Calculated properties

| Crystal | Space group | System | Method | Remark | Result | expt. |
|---|---|---|---|---|---|---|
| Mg$_{3}$SSe$_{2}$ | Immm, no. 71 | biaxially strained by -1% in the (001) plane | DFT-HSE06 | - | computed band gap 2.82 eV | - |
| MoHf$_{2}$VC$_{4}$ | Pmmm, no. 47 | - | DFT-r2SCAN | - | density 10.37 g/cm³; mean distance to the nearest neighbour 2.209 Å; lattice constant a 3.155 Å; lattice constant b 4.432 Å; lattice constant c 6.323 Å; mean distance from the Mo site to its 6 nearest neighbours 2.251 Å | - |
| Cd$_{5}$S$_{3}$Te$_{2}$ | C2, no. 5 | - | DFT-r2SCAN | - | hole mass (harmonic mean over directions) 0.306 m_e; highest zone-centre vibration of the computed cell 275.1 cm⁻¹ | - |
| Cd$_{2}$SeTe | P3m1, no. 156 | - | DFT-PBEsol | - | formation energy -0.46 eV per atom | - |
| Ga$_{3}$Co$_{6}$NbTa$_{2}$ | Immm, no. 71 | - | DFT-PBEsol | - | magnetic moment 0.49 μB per atom | - |
| Al$_{2}$GaBAs$_{4}$ | Amm2, no. 38 | - | B1WC | - | computed smallest direct gap 1.212 eV | - |
| NbCsNa$_{2}$O$_{4}$ | I$\bar{4}$2m, no. 121 | - | vdW-DF3-opt2 | - | volume 17.9 Å³ per atom | - |
| AlCoMn$_{2}$ | P4mm, no. 99 | - | DFT-r2SCAN | doubtful: a reported test of magnetic order or of stability may not show what is said of it | largest spin moment on one atom 3.407 μB | - |
| AlInP$_{2}$ | P3m1, no. 156 | (0001) in-plane biaxial strain of +3%, no out-of-plane cell relaxation | DFT-r2SCAN | - | mean distance to the nearest neighbour 2.454 Å; shortest distance from P to its first shell of neighbours 2.388 Å; longest distance from P to its first shell of neighbours 2.592 Å | - |
| Ta$_{3}$ZrGe$_{2}$ | Fmm2, no. 42 | - | SOGGA | - | formation energy -0.49 eV per atom | - |
| wurtzite AlN | P63mc | -3.6% biaxial strain in the (10-10) plane | DFT-PBEsol | - | lowest optical phonon at the zone centre (negative if imaginary) 233.5 cm⁻¹; mean lattice thermal conductivity at 300 K 354.5 W/(m K); lattice thermal conductivity across the c axis at 300 K 354.8 W/(m K); lattice thermal conductivity along the c axis at 300 K 353.9 W/(m K); mean lattice thermal conductivity at 300 K with a single isotope of each element 355.0 W/(m K) | unstrained AlN (P63mc): thermal conductivity = 250 W/(m K) (ceramic), thermal conductivity = 180 W/(m K) (substrate ceramic) |
| La2O3 | R-3c | - | PET-OMAD-S (machine-learned potential) | - | bulk modulus 69 GPa | La2O3 (P-3m1): bulk modulus = 113 GPa (powder, high-pressure equation of state) |
| HgCd$_{3}$Te$_{4}$ | P$\bar{4}$3m, no. 215 | - | DFT-PBEsol | without LO-TO splitting | highest zone-center phonon 147 cm⁻¹ | - |
| Y$_{2}$OH$_{4}$ | R$\bar{3}$m, no. 166 | - | HSEsol | - | electron effective mass 0.82 electron masses | - |
| stannite SnHgCu$_{2}$S$_{4}$ | - | (001) in-plane biaxial strain of +1.5%, no out-of-plane cell relaxation | MACE-MPA-0 (machine-learned potential) | - | lowest optical phonon at the zone centre (negative if imaginary) 47.08 cm⁻¹ | - |
| SnGe | Imm2, no. 44 | under +1.12% shear between [010] and [100] | GFN1-xTB (tight binding) | - | lowest optical phonon at the zone centre (negative if imaginary) 25.58 cm⁻¹ | - |
| Mg2Pd3Sn2 | R3m | - | PET-OMAD-S (machine-learned potential) | without LO-TO splitting | highest zone-center phonon 268 cm⁻¹ | - |
| Y$_{6}$C$_{3}$Se$_{2}$S | C2/m, no. 12 | - | MACE-MPA-0 (machine-learned potential) | - | lowest optical phonon at the zone centre (negative if imaginary) 112.5 cm⁻¹ | - |
| Hf6W3Pd2Au | Cmmm | - | DFT-PBEsol | - | density of states within about 0.4 eV of the Fermi level 0.716 states/eV per atom; shear modulus (Hill average) 63.96 GPa; Young's modulus (Hill average) 170.8 GPa; highest zone-centre vibration of the computed cell 170.1 cm⁻¹; energy of mixing from Hf2WPd and Hf2WAu in the P4/mmm structure 3.773 meV/atom; Poisson's ratio (Hill average) 0.336 | - |
| AgPdO2 | Pmmm | on the lattice of AgCuO2 | DFT-r2SCAN | - | density of states within about 0.2 eV of the Fermi level 0.381 states/eV per atom; mean Fermi velocity 3.386 10⁵ m/s | - |
| CuMgTe$_{2}$ | Amm2, no. 38 | - | DFT-PBEsol | - | bulk modulus 40 GPa | - |
| Cd$_{2}$AgZr | P4/mmm, no. 123 | - | MACE-MPA-0 (machine-learned potential) | - | volume 21.1 Å³ per atom | - |
| HgLi$_{2}$SiS$_{2}$Se$_{2}$ | Fmm2, no. 42 | - | PET-MAD-S 1.6+D3(BJ) (machine-learned potential) | - | bulk modulus 42 GPa | - |
| Mo$_{2}$Ta$_{2}$Se$_{5}$Te$_{3}$ | P3m1, no. 156 | - | revTPSS | - | computed band gap 0.00 eV | - |